First-principles data

crystal & space group & functional & remark & computed E$_{gap}$ [eV] & experiment \\
\hline
Ho$_5$SbTe$_5$ & C2/m, no. 12 & HSE06 & 4f levels left out & 0.00 & - \\
Ca$_7$Zr$_8$SbB$_{16}$O$_{48}$ & P$\bar{1}$, no. 2 & PBE0 & - & 2.89 & - \\
Zn$_2$GeTe$_4$ & I$\bar{4}$, no. 82 & HSE06+D3 & - & 0.87 & - \\
CuHg2AlTe4 & I-4 & HSE06 & - & 1.02 & - \\
ScYO$_3$ & Ibca, no. 73 & HSE06 & - & 5.62 & ScYO3 (amorphous): band gap 6.0 eV (film) \\
Sn$_8$Hf$_7$SiO$_{32}$ & Fmmm, no. 69 & r²SCANh & - & 3.97 & - \\
ThBC & P4$_1$22, no. 91 & r2SCAN & - & 0.00 & - \\
Sr2BiFeS5 & Pnma & HSE06 & - & 2.13 & - \\
YSb$_3$Se$_6$ & R3m, no. 160 & HSE06 & - & 0.84 & - \\
Sn$_2$TiO$_4$ & P4$_2$/mbc, no. 135 & HSEsol & - & 1.88 & optical gap 1.5 eV (roughly, the onset of the photovoltage, at an unstated temperature, by surface photovoltage spectroscopy, on a powder) \\
BiAsS3 & Pnma & HSE06 & - & 1.54 & - \\
Si$_3$Te$_2$S & P$\bar{3}$m1, no. 164 & HSE06 & - & 0.00 & - \\